{"compound": "KHS", "space_group": "P21/m", "method": "LDA", "remark": "doubtful: it relaxed to a cell whose proportions differ from the given one's by over 8%", "mean atomic volume [Å³/atom]": 20.6}
{"compound": "IrGa2", "space_group": "Immm", "method": "HSE06", "mean atomic volume [Å³/atom]": 17.0, "experiment": "IrGa2 (Cmcm): volume 15.32 Å³/atom (diffraction)"}
{"compound": "Cs2ThBr5I", "space_group": "I4mm", "system": "-1.6% uniaxial strain along [100]", "method": "PET-MAD-S 1.6 (machine-learned potential)", "mean atomic volume [Å³/atom]": 41.0}
{"compound": "V5Pd", "space_group": "P4/mmm", "method": "r²SCAN", "mean atomic volume [Å³/atom]": 13.5}
{"compound": "MgHg3Ir2Cu6", "space_group": "R3m", "method": "PBEsol", "mean atomic volume [Å³/atom]": 14.7}
{"compound": "K2AgSb", "space_group": "Cmcm", "system": "-1.5% uniaxial strain along [100]", "method": "vdW-DF3-opt1", "mean atomic volume [Å³/atom]": 32.2, "experiment": "unstrained K2AgSb (C2221): volume 33.97 Å³/atom (diffraction)"}
{"compound": "Cd2Hg2ZnSe5", "space_group": "Cm", "method": "Stillinger-Weber (force field)", "mean atomic volume [Å³/atom]": 26.8}
{"compound": "ordered CaMg0.5Zn1.5", "space_group": "R-3m", "method": "HSE06", "mean atomic volume [Å³/atom]": 22.5}
{"compound": "Sr2Sc", "space_group": "R-3m", "method": "r²SCAN", "mean atomic volume [Å³/atom]": 42.3}
{"compound": "CaCuF6", "space_group": "R-3", "system": "-0.8% biaxial strain in the (0001) plane", "method": "r2SCAN+D3(BJ)-ATM", "mean atomic volume [Å³/atom]": 12.5}
{"compound": "ReIr5", "space_group": "Cmmm", "system": "+3% biaxial strain in the (001) plane", "method": "PBEsol", "mean atomic volume [Å³/atom]": 14.6}
{"compound": "PtAu4", "space_group": "I4/m", "system": "+1.5% biaxial strain in the (100) plane", "method": "vdW-DF3-opt2", "mean atomic volume [Å³/atom]": 17.1}